{"compound": "C2H6TeI2", "space_group": "C2/c", "method": "HSE06", "calculated Eg^dir [eV]": 2.58}
{"compound": "monoclinic V2O3", "method": "r2SCAN+U", "G-modulus [GPa]": 98, "E-modulus [GPa]": 255, "experiment": "V2O3 (α-Al2O3 type (trigonal), R-3c): shear modulus = 80.18 GPa (single crystal, 273 K, Hill average, ultrasonic pulse)"}
{"compound": "Al2CoF9(10-10)", "space_group": "P-3m1", "method": "r²SCAN", "E_surf [J/m2]": 0.62}
{"compound": "ZnHf2(101)", "space_group": "I4/mmm", "method": "r²SCAN", "E_surf [J/m2]": 2.09}
{"compound": "SnMgN2", "space_group": "Pna21", "method": "r²SCAN", "high-frequency dielectric constant ε∞ (r2SCAN)": 5.51}
{"compound": "SiSe", "space_group": "Cmc21", "method": "AFQMC on cohesion (against r2SCAN+rVV10)", "AFQMC correction to the cohesive energy [eV atom⁻¹]": -0.04}
{"compound": "brownmillerite In2Sr2O5", "space_group": "Ima2", "method": "HSE06", "calculated bandgap [eV]": 2.31}
{"compound": "TiCa2O4", "space_group": "I4/mmm", "method": "r²SCAN", "net spin moment [μB per atom]": 0.00}
{"compound": "Ga2S3", "space_group": "Imm2", "method": "r2SCAN+rVV10", "V/N [Å³/atom]": 21.4, "experiment": "Ga2S3 (Cc): volume = 21.34 Å³/atom (294 K, diffraction)"}
{"compound": "Mg4NaAs3(0001)", "space_group": "R-3m", "method": "r²SCAN", "remark": "may be polar", "E_surf [J/m2]": 0.60}
{"compound": "AlO(OH)", "space_group": "Cmc21", "method": "HSE06", "calculated Eg^dir [eV]": 7.34}
{"compound": "Ni3Co3Fe", "space_group": "R3", "method": "r²SCAN", "largest atomic magnetic moment [μB]": 3.00, "net magnetization [T]": 1.58, "abs((N_↑ − N_↓)/(N_↑ + N_↓)) at EF [%]": 66, "E(lowest non-FM order) − E(FM) [meV per magnetic atom]": 118}
{"compound": "wurtz-stannite SnMnAg2S4", "method": "r²SCAN", "G-modulus [GPa]": 14, "E-modulus [GPa]": 40}
{"compound": "ordered Ba0.5Sr0.5O", "space_group": "R-3m", "method": "r²SCAN", "formation enthalpy [eV atom⁻¹]": -2.81}
{"compound": "Hf2YN3(0001)", "space_group": "P-3m1", "method": "r²SCAN", "E_surf [J/m2]": 2.24}
{"compound": "Hg3BeTe4", "space_group": "I-42m", "method": "r2SCAN+rVV10", "G-modulus [GPa]": 17.8, "E-modulus [GPa]": 47}
{"compound": "perovskite TiFeO3", "space_group": "Pnma", "system": "u: 7.3, double counting: following, bands: pbesol, kelvin: 600", "method": "PBEsol+DMFT at 600 K with U = 7.3 eV", "DMFT magnetic-ion character of the band-edge states (lesser of the two edge values, 0 if there is no gap or a broad band defines it) [%]": 4}
{"compound": "ordered Mg0.5Hg0.5Te", "space_group": "Pmn21", "method": "r2SCAN+rVV10", "V/N [Å³/atom]": 34.0}
{"compound": "TaMnO4", "space_group": "P-1", "method": "r2SCAN+U", "bulk modulus K [GPa]": 177}
{"compound": "Li6ZnO4", "space_group": "P42/nmc", "method": "DD-RSH-CAM with spin-orbit coupling", "calculated bandgap [eV]": 7.69}
{"compound": "SrSHI", "space_group": "P21/m", "method": "r2SCAN+rVV10", "V/N [Å³/atom]": 27.5}
{"compound": "cubic antiperovskite K3OBr", "method": "the RPA on the bulk modulus (on r2SCAN's orbitals)", "random phase approximation (RPA) bulk modulus B [GPa]": 23}
{"compound": "TiMgN2", "space_group": "R-3m", "method": "HSE06 under pressure (with r2SCAN's cells and pressures)", "HSE06 minimum direct gap deformation potential dE_g^dir/d ln V [eV]": -1.62}
{"compound": "NiHf2P(10-1)", "space_group": "P21/m", "system": "NM calculation", "method": "r²SCAN", "E_surf [J/m2]": 1.90}